Simulation summary

Q: What does LDA+U give for In1 O6 V3 (space group R3, No. 146) (spin-restricted)?
A: The volume is 19.2 Å³/atom.

Task: estimate the MACE-MPA-0 (machine-learned potential) result for B2 Mg1 O6 Ti1 (space group R-3, No. 148).
Answer: formation energy -2.84 eV/atom

Q: What does PBE+D3(BJ) give for MgI2 (space group R-3m) (+1.5% biaxial strain in the (0001) plane)?
A: The energy relative to the unstrained cell is 2.546 meV/atom and the mean in-plane stress, positive in tension is 0.834 GPa.

Task: estimate the hybrid DFT (HSE06) result for 1T-tin(IV) sulfide (-2.4% equibiaxial strain in (0001)).
Answer: theoretical smallest direct gap 2.686 eV
In the lab, unstrained SnS2 (P-3m1) shows a smallest direct gap of 2.88 eV (optical measurement).

Task: estimate the DFT (PBEsol) result for bismuth(III) selenide (Bi2Se3) (space group Pnma, No. 62) (at p = 1.5 GPa).
Answer: mean electron effective mass 0.34 m_e
When Bi2Se3 (trigonal, R-3m) at ambient pressure is measured, the electron mass is 0.15 m_e (density-of-states).

Q: What does DFT (PBEsol) give for CaCH2Se3Cl (space group C2/m, No. 12)?
A: The formation energy is -0.46 eV/atom.

Q: What does MACE-MPA-0 (machine-learned potential) give for Na2BiSbO6 (space group R3) (remark: without LO-TO splitting)?
A: The highest zone-center phonon frequency is 585 cm-1.

Q: What does DFT (PBE) give for a nanosheet of Mo2 S1 Se3 (both in-plane lattice constants changed by -0.75%)?
A: The theoretical band gap is 1.55 eV.

Task: estimate the GFN1-xTB (tight binding) result for B3 Ga1 P4 (space group P-43m, No. 215).
Answer: bulk modulus 124 GPa

Q: What does DFT (r2SCAN) give for C1 N1 Zr2 (space group R-3m, No. 166) (+2% equibiaxial strain in (0001))?
A: The density of states within about 0.2 eV of the Fermi level is 0.246 states/eV per atom, the mean Fermi velocity is 8.331 10⁵ m/s, the energy relative to the unstrained cell is 15.68 meV/atom and the mean in-plane stress, positive in tension is 9.880 GPa.

Task: estimate the Buckingham (force field) result for rutile (titania) (biaxially strained by +2.4% in the (100) plane, cell otherwise fixed).
Answer: energy relative to the unstrained cell 18.07 meV/atom and mean in-plane stress, positive in tension 11.25 GPa

Q: What does r2SCAN+rVV10 give for TiSi (space group Cmmm) (-2% uniaxial strain along [001])?
A: The density of states within about 0.2 eV of the Fermi level is 0.516 states/eV per atom, the energy relative to the unstrained cell is 3.983 meV/atom and the uniaxial stress, positive in tension is -4.310 GPa.